Calculated properties

Q: What does r²SCAN give for Na3Pt4Ge4 [I-43m, #217]?
A: The elastic shear modulus is 30 GPa and the elastic modulus is 82 GPa.

Task: estimate the r2SCAN+rVV10 result for InTeSe [P21/c].
Answer: magnetic moment per atom 0.00 μB/atom

Q: What does r²SCAN give for interstitial P in Ta6S [P-1]?
A: The binding energy (BE) of one additional P atom is 0.98 eV, the partial atomic volume of a single added P atom is 14.3 Å3 and the change in the cell's net magnetic moment due to a single phosphorus interstitial is 0.00 μB.

Task: estimate the r²SCAN result for 1T-NbS2 [P-3m1].
Answer: compression modulus 35 GPa
Experiment gives NbS2 (3-layer polytype, R3m) a bulk modulus of 57 GPa (powder X-ray diffraction in a diamond anvil cell to 14 GPa).

Task: estimate the r²SCAN result for PrNiRh [Imma, #74].
Answer: formation energy -0.47 eV/atom

Q: What does r²SCAN give for LiMgPdSn-type TiFeCoAl?
A: The compression modulus is 207 GPa.

Task: estimate the HSE result for Cu3POSe3 [Cm].
Answer: atomic volume 19.4 Å³/atom

Task: estimate the HSE result for MgZnSe2 [Pmn2_1, #31].
Answer: computed VBM–CBM gap 2.98 eV

Task: estimate the a hybrid's calculation of manganese's light (HSE06 ΔSCF on r2SCAN+U's structure, scaled to measurement) result for cubic perovskite TlMgF3.
Answer: photon energy of Mn(II) emission 2.252 eV

Task: estimate the r2SCAN+rVV10 result for Zr13Se24 [R-3, #148].
Answer: magnetic moment per atom 0.00 μB/atom

Task: estimate the r²SCAN result for La2Cu15Zn2 [R-3m, #166].
Answer: crystallographic density D_x 8.35 g/cm^3, formation energy ΔE_cp relative to the most competing phases 32 meV atom⁻¹, cohesive energy (E_coh) 3.75 eV/atom and electronic DOS g(E_F) 0.53 per eV per atom

Q: What does GW (G₀W₀@r2SCAN) give for AgBSe2 [I-42d, #122] (start: r²SCAN)?
A: The computed VBM–CBM gap is 2.81 eV.